Simulation summary

* Cs₆B₂S₅O (Pm): r²SCAN+D3(BJ) (remark: doubtful) hole eff. mass (directional harmonic avg.) 3.522 m_e
* ordered Zn₀.₈Cd₀.₂S₀.₆Te₀.₄ (P1): Stillinger-Weber (force field) modulus of rigidity (Hill average) 32.74 GPa, aggregate Young's modulus Y (VRH) 86.06 GPa, highest Gamma-point phonon wavenumber of the calculated cell 435.2 cm⁻¹, mixing enthalpy with respect to C2 Zn₅S₃Te₂ and C2 Cd₅S₃Te₂ 9.889 meV atom⁻¹, Poisson's ratio from the Hill-averaged bulk and shear moduli 0.315, speed of sound (longitudinal, polycrystalline) 4.927 km/s
* β-Al2TiO5 (Cmcm): DSH computed band-gap energy 6.49 eV
* ordered Zn₀.₅Cd₀.₅Ga₂O₄ (C2/m), strained +3.6% in shear between [001] and [010]: GW (G₀W₀@PBEsol) computed band-gap energy 2.52 eV
* Sr₃AlO (Pm-3m): TM electronic density of states near the Fermi level (within about 0.2 eV) 0.973 states/eV per atom
* SrCaSi4 (I-4m2): r2SCAN formation energy -0.40 eV atom⁻¹
* MoBr₃ (C2/m), same cell size and shape as MoCl₃: r²SCAN+rVV10 average nearest-neighbor distance 2.513 angstrom, average of the 2 shortest interatomic distances from the Br site 2.542 angstrom
* Ca2Sn3Al (Cm), on the lattice of Ca2Ga3Al: LDA electronic density of states near the Fermi level (within about 0.2 eV) 0.414 states/eV per atom
* Cu₂CdSiS₄ (Pc): HSE06 computed direct band gap 2.543 eV [measured: Cu2CdSiS4 (Pmn21): optical gap 2.52 eV (at an unstated temperature, by diffuse reflectance spectroscopy)]
* ZrRuFePb (F-43m): HSE06 speed of sound (longitudinal, polycrystalline) 5.317 km/s, isotropic aggregate VS 3.032 km/s, elastic-constant Debye temperature TD 395.2 K
* TaZr₂S₅Se (P3m1): r²SCAN+D3(BJ) (remark: without LO-TO splitting) highest optical phonon frequency at Γ 389 cm⁻¹
* theta-Al₂O₃ (C2/m), ε_[100] = +2.4%, uniaxial: PBEsol mean atomic volume 9.5 Å³/atom [measured: unstrained Al2O3 (C2/m): volume 9.37 Å³/atom (diffraction)]